First-principles data

Task: estimate the PET-OMAD-S (machine-learned potential) result for Hg₃STe₂ (P3m1).
Answer: energy of formation -0.12 eV per atom

Experiment gives unstrained CeO2 (cubic fluorite, Fm-3m) a smallest direct gap of 3.27 eV (powder, UV-vis absorption).
Task: estimate the hybrid DFT (HSE06) result for ceria (CeO₂) (+4.5% uniaxial strain along [111], other dimensions held).
Answer: calculated smallest direct gap 3.410 eV

Q: What does DFT-PBEsol give for SiO₂ (P6₂22) (-1.5% biaxial strain in the (0001) plane)?
A: The energy relative to the unstrained cell is 2.801 meV/atom and the mean in-plane stress, positive in tension is -2.097 GPa.

Q: What does DFT-PBEsol give for CsRbO (F4̄3m) (-1.5% biaxial strain in the (001) plane)?
A: The volume is 26.6 Å³ per atom.

Task: estimate the DFT-PBE result for YMn2O4 (C2/c) (+2% biaxial strain in the (001) plane) (remark: not the ground state).
Answer: mean electron mass 1.08 electron masses

Q: What does PBE+D3(BJ) give for In₂SeS (P2₁/m)?
A: The lattice constant a is 4.408 Å, the lattice constant b is 4.055 Å, the lattice constant c is 11.00 Å, the density is 5.756 g/cm³ and the mean distance to the nearest neighbour is 2.621 Å.

Task: estimate the rVV10 result for Ge3SiC2 (P3m1) (at 1 GPa).
Answer: change in volume -1.827 %

Q: What does MACE-MPA-0 (machine-learned potential) give for Zr₂NiP (P2₁/m) (+2.4% biaxial strain in the (001) plane)?
A: The energy relative to the unstrained cell is 14.44 meV/atom and the mean in-plane stress, positive in tension is 5.671 GPa.

Experimentally, Sc (P63/mmc) has a highest zone-centre phonon of 230.5 cm⁻¹ (inelastic neutron scattering).
Task: estimate the DFT-PBE result for hcp Sc (P63/mmc) (remark: without LO-TO splitting).
Answer: top optical phonon 228 cm⁻¹

Q: What does rev-vdW-DF2 give for Mo₂SSe₂Te (P3m1) (+0.5% biaxial strain in the (0001) plane)?
A: The mean electron mass is 0.68 electron masses.

Q: What does DFT-PBEsol give for Ba2PbSnO6 (Fm-3m)?
A: The shear modulus (Hill average) is 79.62 GPa, the Young's modulus (Hill average) is 198.2 GPa, the elastic constant C11 is 252.1 GPa, the elastic constant C12 is 68.29 GPa, the elastic constant C44 is 72.33 GPa and the Poisson's ratio (Hill average) is 0.245.

Q: What does DFT (LDA) give for IrCo₃ (P6̄m2) (-1% biaxial strain in the (0001) plane)?
A: The density of states within about 0.2 eV of the Fermi level is 1.313 states/eV per atom, the mean Fermi velocity is 2.622 10⁵ m/s, the spin polarisation near the Fermi level is 5.98 % and the largest spin moment on one atom is 1.593 μB.